Simulation summary

r2SCAN+D3(BJ)-ATM+SOC predicts that Rb2AuCuSe2 (space group C2/m) (-2% uniaxial strain along [001]) has a volume of 33.0 Å³ per atom.
rVV10 predicts that IBrCl2 (space group No. 2) (pressure: 8 GPa) has a volume of 24.6 Å³ per atom.
r²SCAN gives Si2CGe (space group No. 156) (+2.4% biaxial strain parallel to (0001)) a volume of 15.8 Å³ per atom.
Tersoff (force field) predicts that SiGe3 (space group No. 160) (+3% biaxial strain parallel to (0001)) has a volume of 23.0 Å³ per atom.
PET-OMat-S (machine-learned potential) predicts that LuZr3 (space group P4/mmm) has a volume of 24.5 Å³ per atom.
HSE12s gives Ti4GaSn (space group P-6m2) a volume of 17.0 Å³ per atom.
When SrTiO3 (Pm-3m) is measured, the volume is 11.91 Å³/atom (diffraction). r2SCAN+D3(BJ)-ATM gives cubic SrTiO3 (space group No. 221) a volume of 11.9 Å³ per atom.
vdW-DF-cx gives InCu4Sn (space group F-43m) a volume of 15.0 Å³ per atom.
SOGGA11 gives LaAg2Al2 (space group No. 139) a volume of 22.4 Å³ per atom.
DFT-LDA predicts that Ga2SSe2 (space group No. 109) has a volume of 26.3 Å³ per atom.
SOGGA11 predicts that Ba2SrS3 (space group No. 71) has a volume of 32.1 Å³ per atom.
N12 predicts that NaGeSb (space group No. 160) has a volume of 27.4 Å³ per atom.
GGA-PBEsol gives Ga4Te3Se3 (space group P1) (at 6 GPa) a volume of 24.1 Å³ per atom.
r2SCAN+rVV10+SOC predicts that Cd2Zn3STe4 (space group R3m) has a volume of 28.8 Å³ per atom.
HSE gives Cu3Ge (space group Pm-3m) a volume of 12.8 Å³ per atom.
GGA-PBEsol predicts that Zr4GaC2P (space group No. 187) has a volume of 16.0 Å³ per atom.